| formula | space group | system | expt. | functional | remark | result |
|---|---|---|---|---|---|---|
| BeAl₂SeS₃ | Ima2 | - | - | GGA-PBE | - | ΔEf -0.97 eV atom⁻¹ |
| NaNi₃F₁₂ | R3̄ | - | - | r2SCAN+U | the magnetic order is undecided | net magnetic moment μ 0.19 Bohr magnetons per atom |
| SmRhTe | F4̄3m | - | - | GGA-PBE | - | V/N 24.1 A^3/atom |
| K₂PtBr₆ | P2₁/c | - | K2PtBr6 (Fm-3m): volume = 30.80 Å³/atom (diffraction) | GGA-PBE | - | V/N 33.2 A^3/atom |
| CuTiF₄ | P2₁/c | - | - | r2SCAN+rVV10 | - | current spin polarization along the optimal direction 0.0 %; maximum altermagnetic splitting ΔE_max 0.00 eV; average altermagnetic spin splitting 0.000 eV; altermagnetic (AM) stabilisation energy ΔE = min(E_non-AM) − min(EAM) -13.7 meV per magnetic atom |
| ZnMn₃O₄ | P2₁ | - | - | r²SCAN | - | V/N 12.7 A^3/atom |
| Mn₇In₂O₁₀ | R3m | - | - | r2SCAN+U | - | density ρ 4.99 g/cm³; energy above the lowest-energy combination of other phases 58 meV per atom; density of states at the Fermi level 0.01 per eV per atom |
| TiVCl₆ | R3̄ | transition: Curie | - | r2SCAN+U fit to orders | - | paramagnetic Curie temperature θp by total-energy mapping of magnetic orders 47 K; magnon bandwidth from energy mapping 10 meV; magnon stiffness by total-energy mapping analysis 66 meV Å² |